Simulation summary

Compound  Symmetry  System  Method  Result  measured
tetragonal Mg₂HgSeTe₂  I-4m2, tetragonal  -  PET-OMAD-S (machine-learned potential)  bulk modulus K 39 GPa  -
Ti3Hf  P63/mmc  on the lattice of Ti3Al  PBE  average DOS within approximately ±0.2 eV of the Fermi level 0.995 states/eV per atom  -
trigonal CdMgSSe  P3m1, trigonal  +1.5% [1-100] uniaxial strain  HSE06  calculated Eg 2.13 eV  -
NaCl-type hafnium carbide  -  (001) biaxial strain, ε = -2.4%  RPBE  volume per atom 12.4 A^3/atom  -
orthorhombic Fe-Co-Ni-Zn compound FeCo₂Ni₄Zn  Pmm2, orthorhombic  -  PBEsol  volume per atom 10.7 A^3/atom  -
GeSnO2  Pma2  -  rev-vdW-DF2  crystal density 5.552 g/cm3; mean nearest-neighbour distance 1.994 Å; unit-cell parameter a 4.464 Å; length of lattice vector b 5.302 Å; c-axis length 5.644 Å; average distance from the Ge site to its 4 nearest neighbors 2.133 Å  -
tetragonal lanthanum indium tin silicide (La₄InSnSi₄)  P4/m, tetragonal  -  PBE  unit-cell parameter a 7.572 Å; c-axis length 4.453 Å; crystal density 5.862 g/cm3; mean nearest-neighbour distance 2.825 Å; minimum first-shell distance around Sn 3.076 Å; longest Sn bond length in the first coordination shell 3.076 Å  -
orthorhombic SnGeO₄  Cmmm, orthorhombic  (001) biaxial strain, ε = +0.5%  rigid-ion Morse (force field)  volume per atom 10.7 A^3/atom  -
α-magnesium sulfate  -  (001) biaxial strain, ε = -0.5%  PBEsol  volume per atom 11.0 A^3/atom  unstrained MgSO4 (Cmcm): volume = 11.03 Å³/atom (300 K, diffraction)
TaBiV2O10  Pm  -  PET-OMat-S (machine-learned potential)  volume per atom 14.2 A^3/atom  -
cubic CSiO₄  F-43m, cubic  -  PBE+rVV10L  volume per atom 13.5 A^3/atom  -
Ge3Si  P-4m2  -  PBE  unit-cell parameter a 4.013 Å; c-axis length 5.673 Å; crystal density 4.471 g/cm3; mean nearest-neighbour distance 2.447 Å  -
Co3NiSi8  Cmmm  -  LDA  average DOS within approximately ±0.4 eV of the Fermi level 0.265 states/eV per atom  -
trigonal PbGe₂C  P3m1, trigonal  under an applied pressure of 4 GPa  r2SCAN+rVV10  average DOS within approximately ±0.2 eV of the Fermi level 0.414 states/eV per atom; average Fermi velocity 7.969 10⁵ m/s  -
SiSe2  Pa-3  -  PBEsol+D3  enthalpy of formation -0.10 eV/atom  SiSe2 (Ibam): formation enthalpy = -180 kJ/mol (298 K, thermochemical tables)
rhombohedral magnesium cadmium tin oxide (MgCdSn₂O₆)  R3, rhombohedral  (0001) biaxial strain, ε = +1%  PBE  effective mass of electrons 0.21 m₀  -